Computed values

When BC8 Ge is calculated with DFT (LDA), the a-axis lattice constant is 6.885 angstrom. When it is measured, a = 6.932 Å.
When Si substituting for N (SiN) (next to 2 Ga, 2 Sc and 2 Y) in Sc2YGaN4 [Pmmm] (1-in-16 replacement) is calculated with DFT-PBEsol, the a-axis lattice constant is 3.282 angstrom, the b is 4.727 angstrom, the c lattice constant is 6.267 angstrom, the average bond length at the dopant site (6 nearest neighbors) is 2.500 angstrom and the change in cell volume per atom is 4.801 %.
When LaScNb2O8 [I-4] is calculated with DFT-PBE, the a-axis lattice constant is 5.246 angstrom and the c lattice constant is 11.15 angstrom.
We ran DFT (r2SCAN) on Cd2ZnSeTe2 [Imm2] and found that its a-axis lattice constant is 4.410 angstrom, its b is 4.444 angstrom, its c lattice constant is 18.83 angstrom, its density is 5.619 g/cm3, its mean nearest-neighbor separation is 2.671 angstrom and its minimum interatomic distance is 2.538 angstrom.
When GaAlSb2 [P-4m2] is calculated with DFT-PBEsol, the a-axis lattice constant is 4.343 angstrom, the c lattice constant is 6.139 angstrom, the density is 4.880 g/cm3, the mean nearest-neighbor separation is 2.656 angstrom and the mean Sb–neighbor distance (4 nearest neighbors) is 2.659 angstrom.
When Br substituting for Se (BrSe) in KNbSe2 [P6_3/mmc] (-2% biaxial strain in the (0001) plane, 1/16 doping) is calculated with DFT-PBE, the a-axis lattice constant is 3.553 angstrom, the c lattice constant is 16.66 angstrom, the average bond length at the dopant site (3 nearest neighbors) is 2.735 angstrom and the change in cell volume per atom is 0.908 %.
When Li substituting for Cd (LiCd) in Cd2Al5 [I4/mmm] (1-in-10 replacement) is calculated with DFT-PBEsol, the a-axis lattice constant is 2.904 angstrom, the c lattice constant is 29.39 angstrom, the average bond length at the dopant site (12 nearest neighbors) is 2.911 angstrom and the change in cell volume per atom is -1.269 %.
When HgZn3Te4 [P3m1] is calculated with DFT (r2SCAN), the a-axis lattice constant is 4.387 angstrom and the c lattice constant is 14.51 angstrom.
When In5PAs4 [Cm] is calculated with DFT-PBEsol, the a-axis lattice constant is 7.406 angstrom, the b is 4.278 angstrom and the c lattice constant is 17.66 angstrom.
When In3AlGaP5 [Cm] is calculated with DFT-PBEsol, the a-axis lattice constant is 20.94 angstrom, the b is 4.030 angstrom, the c lattice constant is 5.713 angstrom, the density is 4.268 g/cm3, the mean nearest-neighbor separation is 2.417 angstrom and the conventional unit-cell parameter β is 105.8 degrees.
We ran DFT-PBE on P substituting for Se (PSe) in Zn4S3Se [Amm2] (1-in-4 replacement) and found that its a-axis lattice constant is 3.869 angstrom, its b is 7.782 angstrom, its c lattice constant is 11.07 angstrom, its average bond length at the dopant site (4 nearest neighbors) is 2.319 angstrom and its change in cell volume per atom is -0.818 %.
We ran DFT-PBEsol on Si substituting for Al (SiAl) in CoCuAl2 [P4/mmm] (1-in-16 replacement) (remark: doubtful: the cells may be in different spin or electronic states, so their differences needn't come from the stated change) and found that its a-axis lattice constant is 2.849 angstrom, its c lattice constant is 5.912 angstrom, its average bond length at the dopant site (14 nearest neighbors) is 2.645 angstrom and its change in cell volume per atom is -0.309 %.
We ran DFT (r2SCAN) on Hf4NbC3N2 [Imm2] and found that its a-axis lattice constant is 3.239 angstrom, its b is 4.536 angstrom, its c lattice constant is 16.13 angstrom, its density is 12.20 g/cm3, its mean nearest-neighbor separation is 2.250 angstrom and its minimum interatomic distance is 2.228 angstrom.
When Au substituting for Mg (AuMg) in sellaite (MgF2) (1-in-8 replacement) is calculated with DFT-PBEsol, the a-axis lattice constant is 4.675 angstrom, the c lattice constant is 3.149 angstrom, the average bond length at the dopant site (6 nearest neighbors) is 2.235 angstrom and the change in cell volume per atom is 5.248 %.
We ran DFT-PBE on AgAl [R-3m] and found that its a-axis lattice constant is 2.959 angstrom, its c lattice constant is 26.96 angstrom, its density is 6.571 g/cm3, its mean nearest-neighbor separation is 2.759 angstrom and its minimum interatomic distance is 2.759 angstrom. Experimentally, it has a = 2.975, c = 26.884 Å (diffraction).
We ran PBE+D3(BJ) on Pb substituting for Ga (PbGa) in InGaS2 [R3m] (1-in-7 replacement) and found that its a-axis lattice constant is 3.768 angstrom, its c lattice constant is 23.86 angstrom, its average bond length at the dopant site (4 nearest neighbors) is 2.996 angstrom and its change in cell volume per atom is 3.300 %.
We ran DFT-PBEsol on Ba2ScTaO6 [P4/mmm] and found that its a-axis lattice constant is 4.081 angstrom, its c lattice constant is 8.271 angstrom, its density is 7.192 g/cm3, its mean nearest-neighbor separation is 2.160 angstrom and its mean Sc–neighbor distance (6 nearest neighbors) is 2.090 angstrom.
When Ta substituting for Zr (TaZr) in CaZrPt6 [P4/mmm] (1-in-4 replacement) is calculated with DFT-PBE, the a-axis lattice constant is 4.071 angstrom, the c lattice constant is 8.105 angstrom, the average bond length at the dopant site (12 nearest neighbors) is 2.807 angstrom and the change in cell volume per atom is -0.524 %.
We ran DFT-PBEsol on Ga substituting for Au (GaAu) in Pt2AuAg [P2/m] (x_Ga = 12.5%) and found that its a-axis lattice constant is 4.845 angstrom, its b is 2.788 angstrom, its c lattice constant is 4.925 angstrom, its average bond length at the dopant site (12 nearest neighbors) is 2.776 angstrom and its change in cell volume per atom is -0.506 %.
We ran DFT-PBEsol on FePtPdNi [Pmmm] and found that its a-axis lattice constant is 3.623 angstrom, its b is 3.785 angstrom and its c lattice constant is 3.805 angstrom.
When AgCuIn6 [C2/m] is calculated with DFT-PBEsol, the a-axis lattice constant is 12.85 angstrom, the b is 4.266 angstrom, the c lattice constant is 9.196 angstrom, the density is 7.751 g/cm3, the mean nearest-neighbor separation is 2.721 angstrom and the conventional unit-cell parameter β is 133.0 degrees.
When N substituting for O (NO) (site 1 of 4) in AlTaO4 [C2/m] (1-in-24 replacement) is calculated with DFT-PBEsol, the a-axis lattice constant is 12.17 angstrom, the b is 3.801 angstrom, the c lattice constant is 6.444 angstrom, the average bond length at the dopant site (3 nearest neighbors) is 1.994 angstrom and the change in cell volume per atom is 0.552 %.
We ran DFT-PBEsol on a 2D sheet of Al2SeS and found that its a-axis lattice constant is 3.630 angstrom and its vertical height h between the lowest and highest atoms is 4.842 angstrom.
When B31 NiSi is calculated with DFT-PBE, the a-axis lattice constant is 5.143 angstrom, the b is 3.391 angstrom, the c lattice constant is 5.602 angstrom, the density is 5.899 g/cm3, the mean nearest-neighbor separation is 2.287 angstrom and the minimum interatomic distance is 2.287 angstrom. In the lab, NiSi (Pnma) shows a = 5.173, b = 3.338, c = 5.605 Å (diffraction, on the paper's own axes) and a density of 5.92 g/cm³.
We ran DFT-PBEsol on NiAl2O4 [Fddd] and found that its a-axis lattice constant is 8.068 angstrom, its b is 8.069 angstrom and its c lattice constant is 8.069 angstrom.
We ran DFT-PBE on CuNiTe2 [P-3m1] and found that its a-axis lattice constant is 4.137 angstrom, its c lattice constant is 5.325 angstrom, its density is 7.943 g/cm3, its mean nearest-neighbor separation is 2.680 angstrom and its minimum interatomic distance is 2.662 angstrom.
We ran r2SCAN+D3(BJ) on BeCl2 [P-3m1] and found that its a-axis lattice constant is 3.239 angstrom, its c lattice constant is 5.686 angstrom, its density is 2.568 g/cm3, its mean nearest-neighbor separation is 2.251 angstrom and its average spacing between adjacent layers is 5.686 angstrom. Measurements on BeCl2 (orthorhombic, Ibam) find a density of 1.9 g/cm³.
We ran DFT-PBE on W substituting for Ti (WTi) (site 2 of 2) in Hf2Ti3C5 [R-3m] (x_W = 16.7%) and found that its a-axis lattice constant is 3.165 angstrom, its c lattice constant is 38.62 angstrom, its average bond length at the dopant site (6 nearest neighbors) is 2.200 angstrom and its change in cell volume per atom is 0.006 %.
We ran DFT-PBE on CsCl-type ScRu and found that its a-axis lattice constant is 3.213 angstrom, its density is 7.309 g/cm3, its mean nearest-neighbor separation is 2.783 angstrom and its minimum interatomic distance is 2.783 angstrom. Experimentally, it has a = 3.203 Å (diffraction) and a density of 7.4 g/cm³ (B2).
We ran PBE+D3(BJ) on 2H-WSe2 and found that its a-axis lattice constant is 3.279 angstrom and its c lattice constant is 12.79 angstrom. Measurements on it find a = 3.28, c = 12.98 Å (hexagonal).
We ran DFT-PBE on Sn2Ge3Si7 [Cm] and found that its a-axis lattice constant is 13.43 angstrom, its b is 4.049 angstrom, its c lattice constant is 11.49 angstrom, its density is 3.831 g/cm3, its mean nearest-neighbor separation is 2.430 angstrom and its conventional unit-cell parameter β is 115.2 degrees.
We ran rev-vdW-DF2 on InGaSeTe [Cm] and found that its a-axis lattice constant is 11.50 angstrom, its b is 4.128 angstrom, its c lattice constant is 4.941 angstrom, its density is 5.857 g/cm3, its mean nearest-neighbor separation is 2.630 angstrom and its conventional unit-cell parameter β is 109.1 degrees.